β-Ga₂O₃/β-AlIn₀.₂₅Ga₀.₇₅O₃ heterostructure, (−201) orientation, at the in-plane lattice constant of β-Ga₂O₃ / a dielectric-dependent hybrid + spin-orbit coupling / electron barrier from the first layer into the second: 0.657 eV / calculated first layer's gap: 5.05 eV / calculated second layer's gap: 5.75 eV
Nb₂GaC(0001) (P6₃/mmc)/GaN(10-10) (P6₃mc) stack / r2SCAN+rVV10 with HSE06 band edges (remark: this method failed a lab check: a barrier's change between two metals on one substrate) / electron barrier: 1.07 eV / hole barrier: 2.13 eV
LaZn(100) (Pm-3m)/SrGd₂O₄(001) (Pnma) junction / r2SCAN+rVV10 (remark: this method failed a lab check: work of separation) / work of separation: 1.21 J/m²
Ga₂AsSb(001)/C₄₉-TiSi₂ interface / r2SCAN / interface energy: 0.586 J/m²
ZrO₂(110) (Fm-3m) deposited on GeO₂(110) (P4₂/mnm) / r2SCAN+rVV10 with HSE06 band edges / valence offset (film less substrate): 0.645 eV / conduction offset (film less substrate): 1.89 eV
Pd₂Si(10-10) (P-62m)/BeS(110) (F-43m) stack / r2SCAN+rVV10 with HSE06 band edges (remark: this method failed a lab check: a barrier's change between two metals on one substrate) / electron barrier: 1.87 eV / hole barrier: 2.21 eV
Fm-3m Ag(110) on F-43m BAs(110) / r2SCAN+rVV10 / shortest distance across: 2.32 Å / interface dipole: -0.819 eV
CdSe(10-10) (P6₃mc)/PrBr₃(11-20) (P6₃/m) junction / r2SCAN+rVV10 / work of separation: 0.316 J/m² / shortest distance across: 2.83 Å / interface dipole: -0.0684 eV
Fm-3m KBr(100) on I4/mmm CaO2(001), fit 2 / r2SCAN+rVV10 with HSE06 band edges / valence offset (film less substrate): -0.105 eV / conduction offset (film less substrate): 0.301 eV
BiSe₂(10-1) (C2/m)/Te₂O₅(10-1) (P2₁) junction / r2SCAN+rVV10 / work of separation: 0.851 J/m² / shortest distance across: 1.81 Å / interface dipole: -0.409 eV
AuSn(10-11) (P6₃/mmc)/MgO(100) (Fm-3m) stack / r2SCAN+rVV10 with HSE06 band edges (remark: this method failed a lab check: a barrier's change between two metals on one substrate) / electron barrier: 4.05 eV / hole barrier: 2.65 eV
Ba₄PbTi₂SnO₁₂ (P4/mmm, tetragonal) / r2SCAN / density: 7.01 g/cm³ / energy above competing phases: 6 meV/atom / cohesive energy: 5.68 eV/atom
Pna21 MgSiN2(010) on Fm-3m PbTe(100) / r2SCAN+rVV10 with HSE06 band edges / valence offset (film less substrate): -2.46 eV / conduction offset (film less substrate): 2.74 eV
KF(100) (Fm-3m) deposited on K₂SO₄(001) (Pnma) / r2SCAN+rVV10 with HSE06 band edges / valence offset (film less substrate): -1.21 eV / conduction offset (film less substrate): -0.392 eV
BaWO₄(001) (I4₁/a) deposited on BaSrTi₂O₆(110) (I4mm) [perovskite (100)] / r2SCAN+rVV10 with HSE06 band edges / valence offset (film less substrate): -1.37 eV / conduction offset (film less substrate): 1.54 eV
hexagonal Y₂O₃ (P-3m1, trigonal) / G0W0 with spin-orbit coupling / calculated band gap: 6.33 eV [expt.: Y2O3 (Ia-3): optical gap 5.61 eV (polycrystal, Tauc analysis of the UV absorption edge)]